First-principles data

Within PET-OMat-S (machine-learned potential), HgCd₃Se₃Te in P3m1 is found to have a lowest zone-center optical phonon frequency (negative if imaginary) of 22.02 cm-1.

Mn₃HgS₃Te in Pmm2 (constrained to the Mg₃HgS₃Te lattice) was studied in SevenNet-0 (machine-learned potential), where its lowest zone-center optical phonon frequency (negative if imaginary) equals 30.75 cm-1.

Rh₃Ir in Pm3̄m was studied in DFT-LDA, where its ΔHf equals -0.01 eV atom⁻¹.

LiRuF₆ in P312 (+2.4% (0001) biaxial strain) was studied in SevenNet-l3i5+D3(BJ) (machine-learned potential), where its volume equals 12.5 Å³ per atom.

PbTi2O5 in Pmmn (on the lattice of CaTi2O5) was studied in evGW@r²SCAN, where its computed VBM–CBM gap equals 5.02 eV.

SrRu₂Si₂ in I4/mmm was studied in HSE03, where its volume equals 18.3 Å³ per atom.

Within r²SCAN, NiB₄ in R3̄m (-1% (0001) biaxial strain) is found to have a volume of 7.2 Å³ per atom.

ScSi₂ (scandium disilicide) in P2₁/m (constrained to the TiSi₂ lattice) was studied in HSE, where its lowest zone-center optical phonon frequency (negative if imaginary) equals 202.9 cm-1.

YClIBr in C2 was studied in HSE06+D3, where its volume equals 39.1 Å³ per atom.

wurtzite BAs in P63mc was studied in WC, where its computed smallest direct gap equals 2.229 eV. Experiment gives BAs (F-43m) a smallest direct gap of 4.12 eV (298 K, ellipsometry).

Within PET-OMAD-S+D3(BJ) (machine-learned potential), Cd₂HgSTe₂ in I4̄m2 is found to have a bulk modulus of 52 GPa.

Within GGA-PBEsol, Zr₅NbC₂N₄ in Amm2 is found to have a bulk modulus of 216 GPa.

Within GGA-PBEsol, La3Zn2Ge in Cmmm is found to have a volume of 25.2 Å³ per atom.

Within DFT-LDA, InAuCu2Sn8 in I4/mmm is found to have a density of electronic states g(E) within roughly 0.4 eV on either side of the Fermi level of 0.446 states/eV per atom.

Within HSE03, CdSn in Pm-3m (remark: doubtful) is found to have a mean Fermi speed of 13.58 10⁵ m/s.

Within GGA-PBEsol, Hg2Cd2SeTe3 in Fmm2 is found to have a volume of 32.9 Å³ per atom.

Within GGA-PBEsol, K₂NaI₂Br in Immm is found to have a lowest zone-center optical phonon frequency (negative if imaginary) of -59.24 cm-1, an average ε∞ of 2.965 and a polarization-averaged long-wavelength refractive index of 1.722.

Within SevenNet-0 (machine-learned potential), MoW in Amm2 is found to have a volume of 16.1 Å³ per atom.

Within r²SCAN+rVV10, TiCoGe in P6̄2m is found to have a computed VBM–CBM gap of 0.00 eV.

Within HSE, MnPt (platinum manganese) in Pmma (remark: not the ground state; doubtful) is found to have a computed VBM–CBM gap of 0.00 eV. When MnPt (P4/mmm) is measured, the band gap is 0 eV (metallic, no gap).

Within rVV10, LiH₃S₂ in C2/m is found to have a ΔHf of -0.52 eV atom⁻¹.

Within r²SCAN+D3(BJ), Ca₄Si₂SeS₇ in Pm (remark: doubtful) is found to have an effective mass of electrons of 1.02 mₑ.

Within r²SCAN, MoCoNi2Al2 in I4/mmm (remark: doubtful) is found to have an isotropic shear modulus μ (Hill approximation) of 95.66 GPa, a Hill-averaged Young's modulus of 246.1 GPa, a highest zone-center phonon frequency of the computed cell of 394.6 cm-1, a ΔE_mix vs. P4/mmm MoNi₃Al₂ and P4/mmm MoCo₃Al₂ of -26.89 meV per atom, a Poisson's ratio νH in the Hill approximation of 0.286 and a polycrystalline longitudinal sound velocity of 6.554 km/s.

AgPbTeF in P4/nmm (under 6 GPa) was studied in GGA-PBEsol (remark: without LO-TO splitting), where its highest phonon wavenumber at q = 0 (without LO–TO splitting) equals 252 cm-1.